1. Al4PAs2Sb (P3m1), neutral As vacancy (site 1 of 2), 32-atom cell, from the pure elements: PBE ΔE$_{f}$ 3.46 eV
2. AlGa$_{2}$In$_{2}$P$_{2}$As$_{3}$ (Cm): r2SCAN+D3(BJ) (remark: doubtful: it includes the strain energy of another functional's geometry) excess enthalpy over a mechanical mixture of Cm In$_{4}$AlP$_{2}$As$_{3}$ and Cm Ga$_{4}$AlP$_{2}$As$_{3}$ 11.75 meV atom⁻¹
3. In$_{2}$ScYN$_{4}$ (R-3m), Mg$_\text{Sc}$ defect, 1 out of 4: r2SCAN ΔE$_{sub}$ 3.73 eV
4. Mn3Fe3SbP2 (P-6): revTPSS net magnetization 1.46 μB/atom
5. VN (P6$_{3}$mc), (11-20) facet, 8.9 Å thick layer: PBEsol average nearest-neighbor distance 1.847 angstrom, slab thickness between the outermost nuclei 7.596 angstrom, minimum interatomic distance 1.821 angstrom
6. anhydrite (CaSO$_{4}$): PBEsol mean atomic volume 12.7 Å3/atom [experiment: volume 12.73 Å³/atom (diffraction)]
7. (001)-oriented monoclinic RbSO2F surface (No. 11), 20.4 Å thick film: PBE (remark: doubtful: it includes the strain energy of another functional's geometry) surface energy γ 0.18 J m-2
8. Al$_{2}$MgH$_{8}$ (P-3m1), sheet, 1 monolayer: LDA calculated lowest direct bandgap 4.402 eV
9. Nb$_{2}$YLaO$_{8}$ (C2): SevenNet-0 (machine-learned potential) formation enthalpy -3.12 eV per atom
10. Zn$_{2}$HgCdS$_{4}$ (Cm): PET-MAD-S 1.6 (machine-learned potential) Voigt–Reuss–Hill shear modulus 21.03 GPa, E$_{Hill}$ 56.83 GPa, Poisson's ratio (Hill) 0.351, polycrystalline longitudinal sound velocity 4.172 km/s, transverse sound velocity v$_{t}$ of the polycrystalline aggregate 1.997 km/s, θ$_{D}$ from the mean sound velocity 236.8 K
11. Ga$_{3}$AlN$_{4}$ (Cm), (010) facet, 7.9 Å thick layer: PBE (remark: doubtful: it includes the strain energy of another functional's geometry) surface energy γ 1.82 J m-2
12. NiPtSi$_{2}$ (P4mm), Fe$_\text{Pt}$ defect, 1 out of 8: r2SCAN electronic density of states near the Fermi level (within about 0.4 eV) 0.190 states/eV per atom
13. Si$_{5}$C$_{3}$Ge$_{2}$ (Cm), neutral v$_\text{Si}$ defect (site 2 of 3), 30-atom simulation cell, with respect to the elemental phases: PET-OMat-S (machine-learned potential) ΔE$_{f}$ 0.36 eV
14. PtNiAl2 (Pmmm), (110) surface, 4.2 Å film: r2SCAN calculated energy band gap 0.00 eV
15. BiNaSSe (Pmn2$_{1}$), (100) facet, 4.2 Å thick layer: SevenNet-0 (machine-learned potential) surface energy γ 0.22 J m-2
16. HgCdTe$_{2}$ (P3m1), (11-20) facet, 9.2 Å thick layer: PET-MAD-S 1.6 (machine-learned potential) surface energy γ 0.21 J m-2
17. Al$_{5}$PAs$_{2}$Sb$_{2}$ (Cm), neutral v$_\text{Al}$ defect (next to 1 As, 1 P and 2 Sb), 30-atom simulation cell, with respect to the elemental phases: LDA (remark: doubtful: it includes the strain energy of another functional's geometry) ΔE$_{f}$ 3.47 eV
18. TaTi$_{2}$HfSi$_{8}$ (Pm), substitutional vanadium impurity at the titanium site (site 2 of 2), 1 out of 4: r2SCAN ΔE$_{sub}$ 1.12 eV
19. bcc Fe (Im-3m): r2SCAN net magnetization 2.59 μB/atom [experiment: saturation moment per atom 2.22 μB (bulk)]
20. InGa2AlO6 (Cm), neutral O vacancy (next to 2 Al and 1 Ga), 30-atom cell: PBE calculated largest gap near E$_{F}$ 1.123 eV, calculated ε(lowest unoccupied) − ε(highest occupied) 1.123 eV
21. rutile SnO$_{2}$, (100) facet, 4.8 Å thick layer: RPBE calculated energy band gap 1.45 eV [experiment: bulk SnO2 (P42/mnm): band gap 3.6 eV (300 K, optical)]
22. alpha-LiH$_{2}$N (I-4): BLYP calculated largest gap near E$_{F}$ 3.541 eV, calculated ε(lowest unoccupied) − ε(highest occupied) 3.541 eV
23. Mg5In (P-62m), neutral In-on-Mg antisite (next to 2 In and 10 Mg), 36-atom cell: PBEsol electronic density of states near the Fermi level (within about 0.4 eV) 0.390 states/eV per atom
24. InSc$_{3}$N$_{4}$ (P2$_{1}$/m), (010) facet, 8.1 Å thick layer: PBE average nearest-neighbor distance 2.140 angstrom, slab thickness between the outermost nuclei 6.564 angstrom, minimum interatomic distance 2.042 angstrom
25. LaSO (Cmce): r2SCAN length of lattice vector a 13.27 angstrom, unit cell dimension b 5.951 angstrom, c-axis lattice parameter 5.945 angstrom, theoretical density 5.291 g/cm3, average nearest-neighbor distance 2.293 angstrom, minimum interatomic distance 2.100 angstrom [experiment: a = 13.215, b = 5.943, c = 5.938 Å (diffraction, on the paper's own axes)]
26. BiSb$_{3}$Te$_{6}$ (P1), neutral Sb$_\text{Te}$ defect (site 4 of 6), 30-atom simulation cell, with respect to the elemental phases: PBE+D3(BJ) ΔE$_{f}$ 0.52 eV
27. Rh$_{3}$Cu (Pm-3m): PBE mean atomic volume 13.8 Å3/atom
28. TiWO$_{4}$ (Cmmm), (010) facet, 6.9 Å thick layer: vdW-DF-C09 surface energy γ 1.22 J m-2
29. In2GaAlSbAs3 (Pmm2): LDA bulk modulus B 62 GPa
30. YSe (I4/mmm), neutral Y$_\text{i}$ defect, biaxial ε$_{∥}$ = -2% on (001), 32 atoms/cell: PBEsol greatest distance moved by any host atom 0.700 angstrom
31. B2 MnV: PBE length of lattice vector a 2.872 angstrom [experiment: a = 2.9 Å (diffraction)]
32. SnZnAs$_{2}$ (R3m), neutral v$_\text{Zn}$ defect, 28-atom simulation cell, with respect to the elemental phases: PET-MAD-S 1.6 (machine-learned potential) ΔE$_{f}$ 2.76 eV